{"formula": "HfMoO4", "sg": "I41/amd", "xc": "r2SCAN+U", "calculated band-gap energy [eV]": 3.01}
{"formula": "SrAlTaO5", "sg": "C2/c", "xc": "hybrid DFT (HSE06)", "formation energy from the elements [eV per atom]": -3.16}
{"formula": "ZnGaAsS", "sg": "R3m", "case": "temperature: 300, mass of: Ga, mass: 27.0", "xc": "Boltzmann equation in r2SCAN+rVV10, with Ga's mass set to 27", "off-diagonal share of the phonon thermal conductivity at room temperature from r2SCAN Boltzmann transport with one atomic species assigned a different mass [%]": 0.00, "relative weight of four-phonon processes in the scattering of heat-conducting phonons at room temperature after changing the mass of one atomic species (r2SCAN Boltzmann transport) [%]": 12.0, "κ-weighted median phonon MFP at room temperature with mass substitution on one element (Boltzmann transport, r2SCAN meta-GGA) [nm]": 224.6, "lattice thermal conductivity along the a axis at room temperature from the Boltzmann transport equation in r2SCAN with the atomic mass of one element changed [W/(m K)]": 23.01, "b-axis lattice thermal conductivity at room temperature (BTE, r2SCAN) with the atomic mass of one element changed [W/(m K)]": 23.01, "phonon thermal conductivity in the c direction at room temperature from the BTE with r2SCAN force constants and one element assigned a different mass [W/(m K)]": 21.27}
{"formula": "BaCu9Ge4", "sg": "I4/mcm", "xc": "DFT (r2SCAN)", "density [g/cm3]": 8.08, "formation energy with respect to competing phases [meV atom⁻¹]": -11, "cohesion energy [eV per atom]": 3.92, "D(E_F) [per eV per atom]": 0.18}
{"formula": "La4In2O", "sg": "I4/mmm", "case": "wavelength: 633, thickness: 10", "xc": "DFT (PBEsol)", "lowest principal plasma energy [eV]": 2.36, "intermediate principal plasma energy normalized to the largest": 0.83, "spectral reflectance at 633 nm [%]": 54, "−ε′/ε″ (633 nm)": 0.28, "CIELAB lightness": 78, "colour coordinate a*": -1}
{"formula": "Sr2Ti2As2OF2", "sg": "I4/mmm", "case": "(001) surface", "xc": "DFT (r2SCAN)", "remark": "may be polar", "surface formation energy [J/m²]": 1.04}
{"formula": "Ag2HgSiTe4", "sg": "I-42m", "xc": "r2SCAN+rVV10", "LTC in the direction of easiest heat flow at room temperature from the phonon Boltzmann equation at the r2SCAN level [W/(m K)]": 0.51}
{"formula": "Na3Sr2TaO6", "sg": "Fddd", "xc": "PBE0", "formation energy from the elements [eV per atom]": -2.51}
{"formula": "tetragonal CuCr2O4", "sg": "I41/amd", "case": "gap: HSE06, wavelength: 193, period: 100, width: 30, height: 150", "xc": "an index that was given by hand", "remark": "with an index that was given by hand", "wire-grid extinction ratio (ER) at λ = 193 nm [dB]": 24.8, "WGP transmittance at 193 nm [%]": 33, "thin-film refractive index (n) at λ = 193 nm": 2.02, "optical constant k of the film at 193 nm": 0.89}
{"formula": "Ba(IO3)2", "sg": "C2/c", "xc": "DFT (r2SCAN)", "bulk modulus [GPa]": 26}
{"formula": "Nd3AlS6", "sg": "Cmc21", "xc": "HSE06+D3", "formation energy from the elements [eV per atom]": -2.12}
{"formula": "cubic perovskite BaNbO3", "sg": "Pm-3m", "xc": "DFT (r2SCAN)", "shear modulus [GPa]": 100, "tensile modulus [GPa]": 253}
{"formula": "Sr3Mg3Hg8", "sg": "Immm", "xc": "DFT (r2SCAN)", "bulk modulus [GPa]": 44}
{"formula": "AuSc3O6", "sg": "P-1", "xc": "hybrid DFT (HSE06)", "calculated band-gap energy [eV]": 3.57}
{"formula": "Cu3VTe4", "sg": "P-43m", "xc": "AMSET without the carriers' screening of phonons (r2SCAN's bands fitted to HSE06's, with spin-orbit coupling)", "relative contribution of polar optical phonons to hole scattering in the pure crystal at 600 K [%]": 91, "ratio of the maximum p-type power factor along the best axis to the worst-axis power factor at the same carrier concentration (AMSET, 600 K)": 1.0, "maximum p-type power factor along the best axis at 600 K from AMSET [μW/(cm K²)]": 36.4, "AMSET electrical conductivity at 600 K for a hole concentration of 10¹⁹ cm⁻³ [S/cm]": 129, "hole drift mobility μ computed using AMSET at a carrier density of 10¹⁹ cm⁻³ and 600 K [cm2/V·s]": 81}
{"formula": "LaMoO4", "sg": "P21/c", "xc": "r2SCANh", "calculated E_g^dir [eV]": 1.38, "density [g/cm3]": 6.21, "formation energy with respect to competing phases [meV atom⁻¹]": 72}
{"formula": "Co3PtTe8", "sg": "C2/m", "case": "(20-1) surface, no spin", "xc": "r2SCAN+rVV10", "surface formation energy [J/m²]": 0.33}
{"formula": "Sc2TiN3", "sg": "P-3m1", "xc": "DFT (r2SCAN)", "density [g/cm3]": 4.68, "formation energy with respect to competing phases [meV atom⁻¹]": 1, "cohesion energy [eV per atom]": 6.62, "D(E_F) [per eV per atom]": 0.22}
{"formula": "Mg6NiO8", "sg": "Fm-3m", "xc": "Boltzmann equation in r2SCAN+U", "κ_C/(κ_P + κ_C) at room temperature (r2SCAN+U phonon BTE) [%]": 3.62, "r2SCAN+U Boltzmann-transport phonon thermal conductivity anisotropy factor (highest/lowest direction) at room temperature": 1.00, "r2SCAN+U BTE phonon thermal conductivity κ_ph in the direction of poorest heat conduction at room temperature [W/(m K)]": 20.51, "mean fractional linewidth ⟨Γ/ω⟩ at room temperature from the r2SCAN+U phonon Boltzmann equation [%]": 0.71, "average lattice thermal conductivity at room temperature (r2SCAN+U) [W/(m K)]": 20.5}
{"formula": "ZrGe2", "sg": "Cmcm", "case": "gap: HSE06, wavelength: 365, period: 100, width: 30, height: 150", "xc": "PBEsol, with independent particles", "thin-film refractive index (n) at λ = 365 nm": 3.01, "optical constant k of the film at 365 nm": 3.32}
{"formula": "chalcopyrite Ga2AsP", "xc": "AMSET without the carriers' screening of phonons (r2SCAN's bands fitted to HSE06's, with spin-orbit coupling)", "relative contribution of polar optical phonons to hole scattering in the pure crystal at 600 K [%]": 87, "ratio of the maximum p-type power factor along the best axis to the worst-axis power factor at the same carrier concentration (AMSET, 600 K)": 1.0, "maximum p-type power factor along the best axis at 600 K from AMSET [μW/(cm K²)]": 43.2, "AMSET electrical conductivity at 600 K for a hole concentration of 10¹⁹ cm⁻³ [S/cm]": 101, "hole drift mobility μ computed using AMSET at a carrier density of 10¹⁹ cm⁻³ and 600 K [cm2/V·s]": 63}
{"formula": "Cu3AsSe4", "sg": "I-42m", "xc": "r2SCAN+rVV10", "density [g/cm3]": 5.72, "formation energy with respect to competing phases [meV atom⁻¹]": -6, "cohesion energy [eV per atom]": 3.46, "D(E_F) [per eV per atom]": 0.23, "observed": "density = 5.61 g/cm³"}
{"formula": "Ag4Hg", "sg": "I4/m", "xc": "DFT (r2SCAN)", "magnetic moment per atom [Bohr magnetons per atom]": 0.00}
{"formula": "In3GaTe4", "sg": "I-42m", "case": "(321) surface", "xc": "r2SCAN+rVV10", "surface formation energy [J/m²]": 0.35}
{"formula": "HoCoSi2", "sg": "Cmcm", "xc": "DFT (r2SCAN)", "mean atomic volume [Å³ per atom]": 15.8, "observed": "volume = 15.36 Å³/atom (diffraction)"}
{"formula": "CdZn3S4", "sg": "P-43m", "xc": "ensemble Monte Carlo (on r2SCAN's valleys corrected by HSE06)", "relative decrease in electron velocity between the peak-velocity field and twice that field [%]": 36, "peak electron drift velocity [10⁷ cm/s]": 1.92, "E-field to attain 90% of max. electron velocity [kV/cm]": 53, "MC-simulated electron mobility μ_n along the applied field [cm2/V·s]": 510, "field E_peak of maximum electron drift velocity [kV/cm]": 68, "electron ⟨E⟩ at 100 kV/cm [eV]": 0.899}
{"formula": "YMn8Fe4", "sg": "Cm", "xc": "DFT (r2SCAN)", "density [g/cm3]": 6.72, "formation energy with respect to competing phases [meV atom⁻¹]": 66, "cohesion energy [eV per atom]": 3.71, "D(E_F) [per eV per atom]": 0.72}
{"formula": "2H-WTe2", "xc": "r2SCAN+rVV10", "mean atomic volume [Å³ per atom]": 25.7}
{"formula": "Ca3Zr2O7", "sg": "I4/mmm", "xc": "DFT (r2SCAN)", "magnetic moment per atom [Bohr magnetons per atom]": 0.00}
{"formula": "Ca2CeO4", "sg": "Pbam", "case": "wavelength: 266, thickness: 1200, diameter: 40, bias: 3, gap: HSE06, bands: semilocal, electron mobility: 0.98", "xc": "a device simulation on DFT inputs", "remark": "with an input set by hand", "electron mobility in the photodiode [cm2/V·s]": 1.0}
{"formula": "K3SbO4(011) surface", "sg": "P2/c", "xc": "r2SCAN+rVV10", "surface formation energy [J/m²]": 0.47}
{"formula": "Ti2ReB2", "sg": "P4/mbm", "xc": "DFT (r2SCAN)", "density [g/cm3]": 9.07, "formation energy with respect to competing phases [meV atom⁻¹]": -46, "cohesion energy [eV per atom]": 6.72, "D(E_F) [per eV per atom]": 0.21}